DFT results

delta-HfN was studied in BLYP, where its bulk modulus equals 246 GPa. Experimentally, it has a bulk modulus of 260 GPa.

chalcopyrite-type ZnGeP2 was studied in PET-MAD, Reuss's bound at 300 K, on a structure that the potential relaxed and DFT didn't, where its bulk modulus equals 73 GPa. As measured, it has a bulk modulus of 79 GPa (energy-dispersive x-ray diffraction in a diamond anvil cell).

Within OFR2, chalcopyrite ZnSiP2 is found to have a bulk modulus of 92 GPa. Experimentally, it has a bulk modulus of 97.5 GPa (powder).

Within BLYP, Reuss's bound, as under hydrostatic pressure, fluorapatite (Ca5(PO4)3F) is found to have a bulk modulus of 72 GPa. In the lab, Ca5(PO4)3F (P63/m) shows a bulk modulus of 98 GPa (fluorapatite).